Simulation summary

Ga1 N2 Y1 [I41/amd, #141]
functional: GGA-PBE
density: 6.105 g/cm³
mean distance to the nearest neighbour: 2.058 Å
lattice constant a: 4.871 Å
lattice constant c: 8.557 Å
mean distance from the Ga site to its 6 nearest neighbours: 2.286 Å

Ba1 O6 Pb1 Zr2 [P4/mmm, #123]
functional: GGA-PBE
density: 6.932 g/cm³
mean distance to the nearest neighbour: 2.275 Å
lattice constant a: 4.211 Å
lattice constant c: 8.416 Å
mean distance from the Zr site to its 6 nearest neighbours: 2.105 Å

Cu1 K5 S3 [P-62m, #189]
functional: r²SCAN
density: 2.067 g/cm³
mean distance to the nearest neighbour: 2.775 Å
lattice constant a: 8.350 Å
lattice constant c: 4.726 Å
mean distance from the Cu site to its 3 nearest neighbours: 2.294 Å

As1 In2 P1 [P-4m2, #115]
functional: GGA-PBEsol
density: 5.210 g/cm³
mean distance to the nearest neighbour: 2.582 Å
lattice constant a: 4.233 Å
lattice constant c: 11.94 Å
mean distance from the In site to its 4 nearest neighbours: 2.590 Å

Pt1 Zr1 [Pm-3m, #221]
functional: GGA-PBEsol
density: 13.09 g/cm³
mean distance to the nearest neighbour: 2.868 Å
lattice constant a: 3.311 Å
mean distance from the Pt site to its 8 nearest neighbours: 2.868 Å
observed: a = 3.31 Å

tantalum arsenide [I41md, #109]
functional: GGA-PBEsol
density: 12.44 g/cm³
mean distance to the nearest neighbour: 2.597 Å
lattice constant a: 3.433 Å
lattice constant c: 11.59 Å
mean distance from the Ta site to its 6 nearest neighbours: 2.603 Å
observed: a = 3.435, c = 11.641 Å (body-centred tetragonal NbAs type, literature crystal structure determination)

Cd2 Hg1 Se1 Te2 [P3m1, #156]
functional: GGA-PBE
density: 6.175 g/cm³
mean distance to the nearest neighbour: 2.782 Å
lattice constant a: 4.584 Å
lattice constant c: 11.22 Å
mean distance from the Hg site to its 4 nearest neighbours: 2.810 Å

L11 CoPt, AFM stacking of FM (11-20) layers
functional: GGA-PBEsol
density: 16.25 g/cm³
mean distance to the nearest neighbour: 2.607 Å
observed: CoPt (P4/mmm): density = 15.5 g/cm³ (equiatomic permanent-magnet alloy)

cubic Laves phase LuAl2 [Fd-3m, #227], +0.75% isotropic strain within the (001) plane
functional: GGA-PBE
density: 6.435 g/cm³
mean distance to the nearest neighbour: 2.904 Å
shortest distance from Lu to its first shell of neighbours: 3.213 Å
longest distance from Lu to its first shell of neighbours: 3.373 Å
strain normal to the (001) plane: -0.312 %
observed: unstrained LuAl2 (Fd-3m): density = 6.552 g/cm³ (X-ray density)

fcc copper
functional: GGA-PBEsol
density: 9.224 g/cm³
mean distance to the nearest neighbour: 2.529 Å
lattice constant a: 3.577 Å
mean distance from the Cu site to its 12 nearest neighbours: 2.529 Å
observed: density = 8.96 g/cm³ (cubic, 298 K), a = 3.61 Å (cubic)

Nb1 O5 W1 [I4mm, #107]
functional: r²SCAN
density: 4.604 g/cm³
mean distance to the nearest neighbour: 1.874 Å
lattice constant a: 5.249 Å
lattice constant c: 9.341 Å
mean distance from the Nb site to its 5 nearest neighbours: 1.934 Å

gold(I) oxide [Pn-3m, #224]
functional: GGA-PBEsol
density: 13.28 g/cm³

IrNiGeSi [Pm]
functional: GGA-PBEsol
density: 10.69 g/cm³
mean distance to the nearest neighbour: 2.351 Å
lattice constant a: 5.417 Å
lattice constant b: 3.375 Å
lattice constant c: 5.975 Å
β of the conventional cell: 90.06 °

Ag2CdGeSe4 [I-42m]
functional: GGA-PBE
density: 5.451 g/cm³
mean distance to the nearest neighbour: 2.520 Å
lattice constant a: 5.973 Å
lattice constant c: 12.24 Å
mean distance from the Ag site to its 4 nearest neighbours: 2.652 Å

rock-salt RbF [Fm-3m]
functional: GGA-PBEsol
density: 3.943 g/cm³
mean distance to the nearest neighbour: 2.802 Å
lattice constant a: 5.604 Å
mean distance from the Rb site to its 6 nearest neighbours: 2.802 Å
observed: density = 3.8665 g/cm³ (NaCl structure), a = 5.64 Å (cF8)

C2 Si1 Sn1 [P63mc, #186], P3m1-type order, 50% pairs of dissimilar atoms
functional: GGA-PBEsol
density: 5.436 g/cm³
mean distance to the nearest neighbour: 1.954 Å

Li2 Nb1 O6 Ta1 [Fm-3m, #225]
functional: r²SCAN
density: 5.238 g/cm³
mean distance to the nearest neighbour: 2.128 Å
lattice constant a: 7.865 Å
mean distance from the Li site to its 12 nearest neighbours: 2.781 Å

Hf2 Nb1 Te8 Zr1 [P-3m1, #164]
functional: PBE+D3(BJ)
density: 7.925 g/cm³
mean distance to the nearest neighbour: 2.850 Å
lattice constant a: 3.805 Å
lattice constant c: 26.10 Å
mean distance from the Te site to its 3 nearest neighbours: 2.850 Å

C1 Ge2 Si4 Sn1 [P3m1, #156], P3m1-type order, 23% pairs of dissimilar atoms
functional: GGA-PBEsol
density: 4.109 g/cm³
mean distance to the nearest neighbour: 2.241 Å

lutetium fluoride [P-3m1, #164], P = 12 GPa
functional: GGA-PBEsol
density: 8.067 g/cm³
change in volume: -9.541 %
observed: LuF3 (Pnma) at ambient pressure: density = 8.33 g/cm³

In2 N5 Sc3 [C2/m, #12]
functional: GGA-PBE
density: 5.938 g/cm³
mean distance to the nearest neighbour: 2.257 Å
lattice constant a: 10.77 Å
lattice constant b: 3.255 Å
lattice constant c: 7.925 Å
β of the conventional cell: 119.0 °

Cd1 S2 Zn1 [P-4m2, #115]
functional: GGA-PBE
density: 4.370 g/cm³
mean distance to the nearest neighbour: 2.422 Å
lattice constant a: 4.000 Å
lattice constant c: 5.747 Å
mean distance from the S site to its 4 nearest neighbours: 2.465 Å

Fe6 Mn1 Pd1 Pt2 [P4mm, #99]
functional: GGA-PBEsol
density: 11.96 g/cm³
mean distance to the nearest neighbour: 2.522 Å
lattice constant a: 2.706 Å
lattice constant c: 16.81 Å
mean distance from the Pd site to its 12 nearest neighbours: 2.664 Å

Cr2 O6 Pb1 Si1 [P4mm, #99]
functional: rev-vdW-DF2
density: 5.835 g/cm³
mean distance to the nearest neighbour: 1.899 Å
lattice constant a: 3.676 Å
lattice constant c: 9.166 Å
mean distance from the Si site to its 4 nearest neighbours: 2.103 Å

Ga1 In1 Se2 [P4/mmm, #123]
functional: GGA-PBE
density: 5.976 g/cm³
mean distance to the nearest neighbour: 2.876 Å
lattice constant a: 4.067 Å
lattice constant c: 5.755 Å
mean distance from the Se site to its 6 nearest neighbours: 2.876 Å

W2Nb2S7Se [Pm]
functional: r2SCAN+D3(BJ)
density: 6.239 g/cm³
mean distance to the nearest neighbour: 2.427 Å
lattice constant a: 5.674 Å
lattice constant b: 3.269 Å
lattice constant c: 12.30 Å
β of the conventional cell: 90.11 °

Co2 Cu2 N1 [P4/mmm, #123]
functional: GGA-PBE
density: 7.869 g/cm³
mean distance to the nearest neighbour: 2.039 Å
lattice constant a: 3.855 Å
lattice constant c: 3.677 Å
mean distance from the Co site to its first shell of neighbours: 2.499 Å

Re1 S4 Ta1 [P-6m2, #187]
functional: rev-vdW-DF2
density: 7.428 g/cm³
mean distance to the nearest neighbour: 2.435 Å
lattice constant a: 3.285 Å
lattice constant c: 11.85 Å
mean distance from the S site to its 3 nearest neighbours: 2.435 Å

Al3 Ga1 In4 Se12 [R3, #146]
functional: GGA-PBE
density: 5.418 g/cm³
mean distance to the nearest neighbour: 2.589 Å
lattice constant a: 6.757 Å
lattice constant c: 36.22 Å
mean distance from the Se site to its 4 nearest neighbours: 2.706 Å

YTaO4 [P-4m2]
functional: GGA-PBE
density: 7.910 g/cm³
mean distance to the nearest neighbour: 2.105 Å
lattice constant a: 3.592 Å
lattice constant c: 5.433 Å
mean distance from the Y site to its 4 nearest neighbours: 2.183 Å
observed: YTaO4 (phase not stated): density = 7.5 g/cm³ (Nb-activated phosphor)

BaSrW2O6 [P4/mmm]
functional: GGA-PBEsol
density: 8.914 g/cm³
mean distance to the nearest neighbour: 2.159 Å
lattice constant a: 4.000 Å
lattice constant c: 8.019 Å
mean distance from the W site to its 6 nearest neighbours: 2.002 Å

Al1 As1 Bi1 P1 [R3m, #160]
functional: r²SCAN
density: 5.196 g/cm³
mean distance to the nearest neighbour: 2.545 Å
lattice constant a: 3.996 Å
lattice constant c: 47.41 Å
mean distance from the Bi site to its 4 nearest neighbours: 2.863 Å